Calculated properties

compound, space group, system, theory, remark, result, lab value
hexagonal Co3Si, "P63/mmc, #194", "Mn incorporated on the Co sublattice, 1 in every 18 substituted", GGA-PBEsol, -, cell length a 4.903 Å; cell length c 3.914 Å; mean dopant-site bond length (CN = 12) 2.442 Å; volume change per atom 0.700 %, -
cubic HfIrMoZr, "F-43m, #216", -, r²SCAN, -, volume 18 Å3/atom, -
PtPd2Ag3, P-3m1, -, SOGGA, -, bulk modulus K 177 GPa, -
tetragonal BaIn2IrPd, "P4/nmm, #129", "(100) facet, film thickness 9.3 Å", vdW-DF2, -, N(E) within ~0.2 eV of E_F 0.586 states/eV per atom, -
Ru, -, "(10-11) facet, film thickness 8.2 Å", r²SCAN+D3(BJ)-ATM, -, surface energy σ 3.4 J/m², -
monoclinic Cu4LaPd8, "C2/m, #12", "Au incorporated on the Pd sublattice (12-fold site), 1 in every 16 substituted", r²SCAN, -, N(E) within ~0.4 eV of E_F 0.559 states/eV per atom, -
cubic AlCr4CuSe8, "F-43m, #216", "I incorporated on the Se sublattice (next to 3 Cr and 1 Cu), dopant: I, 6.25%", HSE, -, computed widest band gap in the vicinity of the Fermi level 0.683 eV; computed energy gap between occupied and unoccupied states 0.000 eV; cell spin magnetic moment 25 μ_B; max. atomic spin moment m_s 3.400 μ_B, -
Pt3Ni5GeSi3, Pm, "neutral O interstitial, 24-atom cell", DFT-LDA, -, N(E) within ~0.4 eV of E_F 0.317 states/eV per atom, -
hexagonal Al3RhSc3Sn2, "P-62m, #189", "(10-10) facet, film thickness 6.0 Å", r²SCAN+D3(BJ)+SOC, -, WF 3.9 eV, -
Nb3VRu4, P4/mmm, "neutral Nb vacancy (14-fold site), 32-atom cell", r²SCAN, -, N(E) within ~0.4 eV of E_F 0.789 states/eV per atom, -
Hf5Rh4Ru, -, "slab cut parallel to the (110) plane, approximately 9 Å thick, with Ni on the outermost Rh sites", HSE, -, N(E) within ~0.2 eV of E_F 0.663 states/eV per atom, -
CoPd2PtNi8B4, Cm, -, HSE03, -, computed band gap E_g 0.0 eV, -
monoclinic AgAlSe2SiTe2, "C2, #5", -, WC, doubtful, direction-averaged hole mass m_h (harmonic mean) 0.758 mₑ, -
monoclinic ordered CdS0.6Se0.4, "Cm, #8", -, HSE06@PBE, -, computed band gap E_g 1.6 eV, -
monoclinic AlPS4, "C2/m, #12", "2D form, number of layers: 3", r²SCAN+D3(BJ), -, electron affinity 4.0 eV, -
Fe3O4, I41/amd, "As substituting for O, 1 in 16", HISS, "doubtful: the run may have ended in a false, metastable or unconverged electronic or spin state", cell spin magnetic moment 52.33 μ_B, -
orthorhombic AlAs2Na3, "Ibam, #72", "Se incorporated on the As sublattice, 1 in every 16 substituted", optB88-vdW, "doubtful: the moment doesn't fit the electron count, so bands are partly filled on this k-mesh", cell spin magnetic moment 0.656 μ_B; max. atomic spin moment m_s 0.022 μ_B, -
BaInSb, Pnma, "Si substituting for Sb, 1 in 8", optB86b-vdW, doubtful: it includes the strain energy of another functional's geometry, energy of substitution 1.3 eV, -
Rb2Ag2ZrS2Se2, C2, "La substituting for Zr, 1 in 4", GGA-PBEsol, -, energy of substitution 1.6 eV, -
tetragonal Ir5MoTi4, "P4/mmm, #123", "(101) facet, film thickness 8.5 Å", GGA-PBEsol, -, N(E) within ~0.2 eV of E_F 0.964 states/eV per atom, -
rhombohedral Mo6Ta, "R-3, #148", "(11-20) facet, film thickness 11.8 Å", WC, doubtful: it includes the strain energy of another functional's geometry, surface energy σ 3.5 J/m², -
MnS2, P-3m1, "sheet, 1 layer", PBEsol+DMFT, -, computed band gap E_g 0.0 eV, bulk MnS2 (Pa-3): band gap = 2.0 eV (approximate value quoted from Zhou et al.)
tetragonal O3W, "P-421m, #113", "neutral W vacancy defect, 32-atom cell, W-rich growth conditions", GGA-PBEsol, -, E_form 12.7 eV, -
orthorhombic Fe2O6SrZr, "Pmn21, #31", "(110) facet, film thickness 8.8 Å", optPBE-vdW, not the ground state, total magnetic moment per atom 0.8 μB per atom, -